Simulation summary

Q: What does PET-OMat-S+D3(BJ) (machine-learned potential) give for ordered In0.5Ga0.5N (#156)?
A: The cell volume per atom is 13.6 Å³/atom.

Task: estimate the SevenNet-l3i5 (machine-learned potential) result for indium aluminum oxide (InAlO3) (#8).
Answer: Voigt–Reuss–Hill shear modulus 52.67 GPa, VRH-averaged elastic modulus E 133.6 GPa, highest Γ-point phonon frequency of the simulation cell 722.5 cm-1, Voigt-Reuss-Hill Poisson ratio ν_VRH 0.269, polycrystalline P-wave velocity 5.526 km s⁻¹ and transverse acoustic velocity v_T in polycrystalline form 3.108 km s⁻¹

Q: What does PET-OMat-S (machine-learned potential) give for a cadmium substitutional on aluminum (site 2 of 3) in ordered Ga0.5Al0.5N (#8) (substitution level 1/9)?
A: The ΔE_sub is 5.13 eV.

Q: What does r2SCAN give for neutral boron in an interstitial position in LaPt5 intermetallic (#191) (supercell of 36 atoms)?
A: The density of states N(E) averaged over approximately E_F ± 0.4 eV is 0.619 states/eV per atom.

Task: estimate the r2SCAN result for MnO (R-3m).
Answer: maximum spin magnetic moment on a single atom 4.429 Bohr magnetons
Experimentally, MnO (R-3m) has an ordered moment of 4.7 μB (NaCl type, rhombohedrally distorted, for Mn).

Task: estimate the AM05 result for a neutral B-on-As antisite (site 2 of 2) in B5N3As2 (R3m) (40-atom cell).
Answer: density of states N(E) averaged over approximately E_F ± 0.4 eV 0.057 states/eV per atom

Task: estimate the LDA (VWN) result for the (10-10) surface of SiAl2 (P-3m1) (22.2 Å film).
Answer: density of states N(E) averaged over approximately E_F ± 0.2 eV 0.399 states/eV per atom

Task: estimate the PBEsol result for the (11-20) face of ordered InP0.4As0.6 (#160) (8.5 Å slab).
Answer: ionization potential 5.04 eV

Q: What does vdW-DF-cx give for Hf2SnSiO8 (Pmm2) (remark: doubtful)?
A: The directional harmonic mean hole mass ⟨1/m_h*⟩⁻¹ is 2.286 m₀.

Q: What does MACE-MPA-0 (machine-learned potential) give for Zr substituting for Ta in Ta (Im-3m) (1 in 32)?
A: The ΔE_sub is 0.54 eV.

Q: What does PBE+D3(BJ) give for a sheet of epsilon-InSe (P-6m2) (2 layers)?
A: The electron affinity is 4.56 eV.
Measurements on InSe (layered, R3m) find an electron affinity of 4.45 eV (few layers).

Q: What does PBE+D3(BJ) give for Pb substituting for In in InP (I-4m2) (under -0.5% of biaxial strain in the (001) plane, 1 in 16) (remark: doubtful)?
A: The total spin moment per cell is 0.491 Bohr magnetons and the maximum spin magnetic moment on a single atom is 0.051 Bohr magnetons.

Q: What does PBEsol give for the (100) face of calcium nickel silicide (CaNi2Si2) (#139) (5.9 Å slab)?
A: The calculated bandgap energy is 0.00 eV.

Task: estimate the PBE result for a (001)-oriented film of Ru2Al3 intermetallic (thickness ≈ 7 Å, Co substituted for the outermost Al).
Answer: magnetization M 1.16 μB per atom

Task: estimate the r2SCAN result for a neutral titanium monovacancy (site 2 of 3) in hafnium titanium nitride (HfTi6N7) (#2) (vs. pure elements, 28 atoms/cell) (remark: doubtful: it includes the strain energy of another functional's geometry).
Answer: defect formation enthalpy ΔH_f 3.11 eV

Task: estimate the r²SCAN+D3(BJ) result for a nanosheet of ordered In0.5Ga0.5S (#164) (3L) (remark: doubtful).
Answer: electron affinity 4.12 eV

Task: estimate the PBE result for Ag2CuAl3 intermetallic (#156).
Answer: density of states N(E) averaged over approximately E_F ± 0.4 eV 0.314 states/eV per atom

Q: What does PET-OMat-S (machine-learned potential) give for a neutral N vacancy (site 6 of 6) in InGa2Al3N6 (Cm) (36-atom cell, from the pure elements)?
A: The defect formation enthalpy ΔH_f is 3.29 eV.

Task: estimate the LAK result for a neutral sodium monovacancy in sodium perrhenate (#15) (supercell of 24 atoms).
Answer: total spin moment per cell 1 Bohr magnetons and maximum spin magnetic moment on a single atom 0.099 Bohr magnetons

Q: What does PET-MAD-S 1.6 (machine-learned potential) give for Ge4SnSiN8 (I-4)?
A: The formation enthalpy is -0.20 eV/atom.

Q: What does LAK give for the (100) face of ordered Ta0.5Nb0.5N (#44) (10.1 Å slab)?
A: The calculated bandgap energy is 0.00 eV.

Task: estimate the PBEsol result for lanthanum ditelluride (#28).
Answer: unit-cell edge length a 9.034 angstrom, b-axis lattice constant 4.501 angstrom, lattice constant c 9.078 angstrom, volumetric mass density 7.091 g/cm³, ⟨d_NN⟩ 3.211 angstrom and separation of the closest pair of atoms 3.089 angstrom
In the lab, LaTe2 (Fe2As structure, P4/nmm) shows a density of 6.82 g/cm³.

Q: What does PBE+D3(BJ) give for an iron substitutional on tungsten in tungsten vanadium sulfide (WVS4) (#187) (substitution level 1/4)?
A: The ΔE_sub is 2.55 eV.

Q: What does LDA give for a nitrogen substitutional on sulfur (site 2 of 2) in Hg6S2Se3Te (#156) (substitution level 1/8)?
A: The mean dopant-site bond length (CN = 4) is 2.129 angstrom and the ΔV/V (per-atom volumes) is -1.676 %.